Computed values

Crystal	Symmetry	System	Method	Remark	Result	observed
orthorhombic AlB₇N₈	Cmm2, #35	-2% uniaxial strain along [001]	PET-OMat-S+D3(BJ) (machine-learned potential)	-	energy relative to the unstrained cell 8.131 meV/atom; uniaxial stress, positive in tension -13.93 GPa	-
tetragonal CaSrTi₂O₆	P4/mmm, #123	-	mBJ	-	computed band gap 2.88 eV	-
Ga2AlBN4	Pmm2	-	rVV10	-	mean electron effective mass 0.28 m_e	-
tetragonal SrCaSn₂O₆	P4/mmm, #123	-	rigid-ion Morse (force field)	-	volume 13.2 Å³/atom	-
R-phase bismuth ferrite	-	+3% biaxial strain in the (0001) plane	MS2	-	largest spin moment on one atom 2.065 μB	BiFeO3 (R3c): ordered moment = 3.9 μB (for Fe, give or take 0.2, including the spin that spreads onto neighbouring oxygen, at 5 K, by inelastic neutron scattering, on a single crystal)
tetragonal MgSnN₂ (magnesium tin nitride)	I4̄2d, #122	-	MACE-MPA-0 (machine-learned potential)	-	volume 14.4 Å³/atom	-
hexagonal Ge₃Si₃N₈	P6̄, #174	-	hybrid DFT (HSE06)	-	computed smallest direct gap 4.677 eV	-
orthorhombic HfMg	Cmcm, #63	-	PET-OMAD-S (machine-learned potential)	-	lowest optical phonon at the zone centre (negative if imaginary) -25.56 cm⁻¹	-
WMoSe2Te2	P-6m2	-0.75% biaxial strain in the (0001) plane	DFT (LDA)	-	mean electron effective mass 0.68 m_e	-
tetragonal SrCu₂O₂	I4₁/amd, #141	+1% biaxial strain in the (001) plane	PET-OMat-S (machine-learned potential)	-	volume 15.2 Å³/atom	-
rhombohedral Bi₂FeAlO₆	R3, #146	+1.6% biaxial strain in the (11-20) plane	revTPSS	doubtful	mean electron effective mass 5.95 m_e	-
tetragonal Th₂N₂S	I4/mmm, #139	-	DFT (PBEsol)	-	volume 19.0 Å³/atom	-
tetragonal Sr₃HfMn₂O₉	P4mm, #99	-2.25% biaxial strain in the (001) plane	DFT (r2SCAN)	-	density of states within about 0.4 eV of the Fermi level 0.197 states/eV per atom; largest spin moment on one atom 2.755 μB; energy relative to the unstrained cell 11.46 meV/atom; mean in-plane stress, positive in tension -5.619 GPa	-
orthorhombic NiSi (nickel monosilicide)	Pmmn, #59	+1% uniaxial strain along [010]	DFT (PBEsol)	-	lattice constant a 2.938 Å; lattice constant b 3.296 Å; lattice constant c 4.675 Å; density 6.367 g/cm³; mean distance to the nearest neighbour 2.332 Å; shortest distance from Si to its first shell of neighbours 2.332 Å	NiSi (Pmmn): a = 3.027 Å (powder XRD, on the paper's own axes); unstrained NiSi (Pnma): density = 5.99 g/cm³
hexagonal HgS (mercury sulfide)	P6₃mc, #186	started as P63mc (form 2)	DFT (PBEsol)	-	volume 25.5 Å³/atom	HgS (F-43m): volume = 25.05 Å³/atom (diffraction)
Ga4PAsSb2	P1	+0.75% uniaxial strain along [100]	DFT (PBE)	-	longest distance from Ga to its first shell of neighbours 2.708 Å; mean transverse strain -0.165 %	-
rhombohedral Zn₂SSe	R3m, #160	+0.75% uniaxial strain along [1-100]	DFT (PBE)	-	lattice constant a 3.967 Å; lattice constant c 19.33 Å; density 4.596 g/cm³; mean distance to the nearest neighbour 2.388 Å; shortest distance from Zn to its first shell of neighbours 2.354 Å; longest distance from Zn to its first shell of neighbours 2.479 Å	-
polar orthorhombic zirconia	-	-	DFT (PBEsol)	-	lattice constant a 5.257 Å; lattice constant b 5.050 Å; lattice constant c 5.070 Å; density 6.081 g/cm³; mean distance to the nearest neighbour 2.066 Å; shortest distance from O to its first shell of neighbours 2.035 Å	a = 5.26, b = 5.068, c = 5.077 Å (diffraction, on the paper's own axes); ZrO2 (monoclinic, P21/c): density = 5.89 g/cm³ (298 K)
orthorhombic TiIrO₄	Cmmm, #65	-	MACE-MPA-0 (machine-learned potential)	-	shear modulus (Hill average) 71.37 GPa; Young's modulus (Hill average) 192.0 GPa; Poisson's ratio (Hill average) 0.345; longitudinal speed of sound in a polycrystal 6.309 km/s; transverse speed of sound in a polycrystal 3.067 km/s; elastic Debye temperature 460.1 K	-
orthorhombic MgZn₃O₄	Pmm2, #25	-0.8% uniaxial strain along [100]	PBE+U	-	energy relative to the unstrained cell 0.356 meV/atom; uniaxial stress, positive in tension -1.106 GPa	-
HfTi3O8	C2/m	+1.6% uniaxial strain along [001]	DFT (PBEsol)	-	hole mass (harmonic mean over directions) 3.637 m_e	-
monoclinic Pb₂Ge₃C₅	C2, #5	on the lattice of Pb2Si3C5	DFT (PBE)	-	hole mass (harmonic mean over directions) 0.306 m_e	-
gamma-titanium monohydride	P4₂/mmc, #131	-1.2% biaxial strain in the (001) plane	WC	-	volume 9.5 Å³/atom	-
tetragonal SnHfO₄	P4̄2₁m, #113	+3% uniaxial strain along [110], other dimensions held	DFT (r2SCAN)	-	computed smallest direct gap 3.076 eV	-